Calculations on trigonal InGa$_{3}$S$_{4}$ [#156] with PET-MAD-S 1.6+D3(BJ) (machine-learned potential) yield an elastic stiffness c44 of 10.85 GPa and a VRH Poisson's ratio of 0.261. With DFT (PBE), we obtain for fcc Cu an elastic stiffness c44 of 79.86 GPa, a VRH Poisson's ratio of 0.349, a v$_{L}$ (polycrystal) of 4.882 km/s, a transverse sound velocity v$_{t}$ of the polycrystalline aggregate of 2.352 km/s and a Debye temperature derived from elastic moduli of 345.5 K. As measured, it has a C44 of 75.4 GPa (fcc), a Poisson's ratio of 0.34 (polycrystal, 295 K), a longitudinal speed of sound of 4800 m/s (298 K, approximate typical value), a transverse speed of sound of 2.27 km/s (298 K) and a Debye temperature of 315 K (3-layer polytype, calorimetric, Debye curve fitted where Cm = half of 3R).